Crystal; Symmetry; System; Theory; Volume [A^3/atom]; experiment
CaS₃ (calcium trisulfide); Aea2; -; PBEsol+D3(BJ); 20.3; -
HfRuI6; P-31m; -0.75% biaxial strain in the (0001) plane; DFT-LDA; 32.7; -
Hf₂OZr₂; P4/mmm; -; AM05; 17.9; -
AgAlSe₄Zn₂; I4̄2m; -; PET-MAD-S 1.6 (machine-learned potential); 23.6; -
LiNbO3-type magnesium metasilicate; -; -; revTPSS; 8.5; MgSiO3 (Pbca): volume 10.41 Å³/atom (diffraction)
Nb2GaC MAX phase; P63/mmc; +1.6% biaxial strain in the (10-10) plane; r²SCAN; 14.7; -
AsSiTi₆; Pm3̄; -; HSEsol; 15.0; -
AuV₄; I4/m; -; DFT-LDA; 13.3; -